C8H4N8 (P21): calculated and measured properties

Volume
- calculated, r²SCAN+rVV10: 10.7 Å³/atom
- experiment: 11.17 Å³/atom (100 K, diffraction)